DFT results

r2SCAN meta-GGA gives CaN<sub>4</sub>Na (I4<sub>1</sub>/amd) a v<sub>F</sub> (rms) of 2.73 10⁵ m/s.
r2SCAN+rVV10 gives CsIn<sub>5</sub>Te<sub>8</sub> (P2) a calculated energy gap of 0.74 eV.
r2SCAN+rVV10 predicts that Hf2TeSe (P-6m2) has a density of 11.10 g/cm³, an E<sub>hull</sub> (compound itself excluded from the hull) of 33 meV atom⁻¹, a cohesive energy E<sub>c</sub> of 5.71 eV atom⁻¹ and a DOS at E<sub>F</sub> of 0.08 per eV per atom.
HSE06 hybrid DFT predicts that LaPdBi (F-43m) has a calculated energy gap of 0.47 eV. When it is measured, the band gap is 0.05 eV (polycrystal, Arrhenius slope of high-temperature resistivity).
r2SCAN meta-GGA gives a (110)-oriented surface of Ca<sub>2</sub>Ta<sub>2</sub>O<sub>7</sub> (calcium pyrotantalate) (Imma) a surface energy γ of 1.05 J m-2.
HSE06 with spin-orbit coupling gives PbPoS<sub>3</sub> (R3c) a HSE06+SOC band gap of 0.38 eV, a HSE06 spin splitting at the valence band maximum of 365 meV, a linear-in-k spin-splitting parameter of the valence band edge from HSE06 of 3.25 eV Å, a Rashba character of the spin texture around the valence band maximum in HSE06 of 100 %, a uniaxial share of the spin texture around the valence band maximum, calculated with HSE06 of 50 % and a HSE06 overall share of valence-band-edge spins along a single axis of 50 %.
HSE06 hybrid DFT predicts that AsKLiNa (P6<sub>3</sub>mc) has an aa component of the lattice thermal conductivity tensor at 300 K (phonon Boltzmann equation, DFT-HSE06) of 2.00 W m-1 K-1, a κ<sub>L</sub> along b at 300 K (BTE, HSE06) of 2.00 W m-1 K-1, a component of the lattice thermal conductivity tensor along c at 300 K (DFT-HSE06, BTE) of 0.90 W m-1 K-1, a HSE06 BTE mean free path Λ<sub>50</sub> at 50% thermal conductivity accumulation at 300 K of 16.3 nm, an isotopically pure mean κ<sub>L</sub> at 300 K (HSE06, BTE) of 1.65 W m-1 K-1 and a 4ph share of the total scattering rate of heat-carrying phonons at 300 K (HSE06 phonon BTE) of 12.3 %.
HSE06 hybrid DFT gives Cl<sub>2</sub>CsGaS (Immm) a calculated energy gap of 4.66 eV.